Simulation summary

compound; symmetry; case; functional; remark; atomic volume [Å³/atom]; measured
InNaO; P4/mmm; -2.4% biaxial strain in the (001) plane; DFT (LDA); -; 15; -
tetragonal CdHgO₂; #123; +3% (001) biaxial strain; DFT-PBE; -; 15; unstrained CdHgO2 (C2/m): volume = 15.04 Å³/atom (diffraction)
trigonal ZnSiN₂; #156; -; DFT (LDA); -; 10; -
gamma′-Fe₄C; -; -; PET-OMat-S (machine-learned potential); -; 11; -
hexagonal InGaS₂; #187; -; PBE+D3(BJ); -; 24; -
cubic Cs₃As; #225; external pressure of 2 GPa; r2SCAN+SOC; -; 39; Cs3As (P63cm) at ambient pressure: volume = 46.77 Å³/atom (293 K, diffraction)
antifluorite Mg₂Ge; -; -; PW91; -; 22; -
tetragonal HfZrSi₂O₈; #119; -; optB88-vdW; -; 11; -
tetragonal Ba₂ZrRuO₆; #123; -; SevenNet-0 (machine-learned potential); not the ground state; 14; -
R8 Ge; R-3; at 2.5 GPa; DFT (LDA); -; 19; Ge (Fd-3m) at ambient pressure: volume = 22.63 Å³/atom (diffraction)
monoclinic Pb₃SnTi₂O₉; #8; -; DFT-r2SCAN; -; 13; -
tetragonal TaP; #109; -2.4% [100] uniaxial strain; rSCAN; -; 16; -
trigonal TaSiC₂; #156; -0.5% (10-10) biaxial strain; SevenNet-l3i5 (machine-learned potential); -; 12; -
NaAu2N; P4/mmm; -; DFT (LDA); -; 20; -
orthorhombic K₅VO₄; #59; -; PBE+U; -; 21; -
monoclinic ScLuTa₂O₈; #3; +3% [001] uniaxial strain; DFT-PBE; -; 13; -